compound  space group  system  functional  remark  result  experimental value
monoclinic ordered In₀.₇₅Ga₀.₂₅Te₀.₂₅Se₀.₇₅  Cm  -  PBE+D3(BJ)  -  mean atomic volume 29 Å³ per atom  -
rhombohedral ordered AlAs₀.₈Sb₀.₂(112̄0) surface  R3m  film thickness 6.1 Å  HSE06  doubtful: the step to a band edge, which was taken from another method's bands, may not hold here  EA 4.9 eV  -
tetragonal KHF₂  I4/mcm  -  LDA  -  mean atomic volume 12 Å³ per atom  volume 13.68 Å³/atom (diffraction)
rhombohedral MnS  R3̄m  Cd substituting for Mn, 1-in-14 replacement  PBE+rVV10L+U  -  net spin magnetic moment per cell 5 μ_B; highest spin magnetic moment among all atomic sites 4.538 μ_B  -
HfTi7Si8  Pm  -  PBE  -  density of states N(E) averaged over approximately E_F ± 0.4 eV 0.412 states/eV per atom  -
Hf2ZrTiO8  Pmm2  F substituting for O (site 2 of 6), 1 in 16  r2SCAN  doubtful: it includes the strain energy of another functional's geometry  ΔE_sub 0.6 eV  -
ordered CrI₂.₅Cl₀.₅  -  atomically thin sheet  revPBE  -  magnetic moment 0.8 Bohr magnetons per atom  -
tetragonal NbNiAl₂  I4̄m2  -  r2SCAN  -  density of states N(E) averaged over approximately E_F ± 0.2 eV 0.813 states/eV per atom; mean carrier speed at the Fermi energy 3.075 10⁵ m/s  -
orthorhombic VW₂N₃(010) surface  Amm2  film thickness 4.3 Å  PBE  -  ⟨d_NN⟩ 2.057 Å; slab thickness between the outermost nuclei 2.731 Å; shortest interatomic contact 1.985 Å  -
triclinic LaCu₂InO₄  P1̄  Hg substituting for In, 1-in-4 replacement  AM05  -  net spin magnetic moment per cell 0.967 μ_B; highest spin magnetic moment among all atomic sites 0.127 μ_B  -
Ta3Cu  Pm-3m  (111) surface, 7.0 Å film  ADP (force field)  -  surface energy per unit area 2.1 J m-2  -
trigonal Sc₉B₃In₂Sn  P3̄m1  -  PW91  -  mean atomic volume 20 Å³ per atom  -